DFT results

NaZnP in P4/nmm by GGA-PBEsol (remark: doubtful) -> ε(0) 17.4
GeSi3O8 in Cmmm, +1% biaxial strain in the (001) plane by GGA-PBEsol -> ε(0) 12.3
cubic AlN in F-43m, +2% [001] uniaxial strain by r2SCAN meta-GGA -> ε(0) 8.1; vs measured: AlN (F-43m): static permittivity = 8.07 (film, from the ellipsometric dielectric function)
h-ScN in P63/mmc by GGA-PBE (remark: doubtful) -> ε(0) 32.8; vs measured: ScN (Fm-3m): static permittivity = 29.5 (film, spectroscopic ellipsometry)
ferroelectric orthorhombic ZrO2, +3% equibiaxial strain in (100) by GGA-PBE -> ε(0) 36.3; vs measured: unstrained ZrO2 (phase not stated): static permittivity = 24
trigonal MgCdZnO3 in P3m1, +2% equibiaxial strain in (11-20) by GGA-PBEsol (remark: doubtful) -> ε(0) 22.1
Si2N2O in Cmc21, +2.4% uniaxial strain along [100] by DFT-LDA -> ε(0) 6.2; vs measured: unstrained Si2N2O (Cmc21): static permittivity = 6.17 (dielectric measurement at 1 MHz)
rock-salt NaI by PBE+D3(BJ) -> ε(0) 6.8; vs measured: static permittivity = 7.28 (293 K)
zircon-type LuPO4 by GGA-PBEsol -> ε(0) 9.0
tetragonal PbTiO3, -1% equibiaxial strain in (001) by GGA-PBEsol -> ε(0) 51.0; vs measured: unstrained PbTiO3 (perovskite, P4mm): static permittivity = 200 (approximate value)
beta-Si3N4 in P63/m, +3.6% uniaxial strain along [1-100] by GGA-PBE -> ε(0) 8.3; vs measured: unstrained Si3N4 (P63/m): static permittivity = 7.9 (ceramic, hot-pressed, at 10 GHz)
rhombohedral B6P in R-3m, -2% equibiaxial strain in (10-10) by GGA-PBEsol -> ε(0) 8.0
alpha-Al2O3 in R-3c, at 15 GPa by GGA-PBEsol -> ε(0) 9.1; vs measured: Al2O3 (corundum, R-3c) at ambient pressure: static permittivity = 9.8 (possibly at 500 C)
4H-C, +0.8% [0001] uniaxial strain by GGA-PBEsol -> ε(0) 5.9; vs measured: unstrained C (phase not stated): static permittivity = 5.7
orthorhombic CsCu2Br3 in Cmcm, pressurized to 2 GPa by GGA-PBEsol -> ε(0) 7.7
HfGeO4 in P-421m, +1.2% biaxial strain in the (001) plane by GGA-PBEsol -> ε(0) 24.4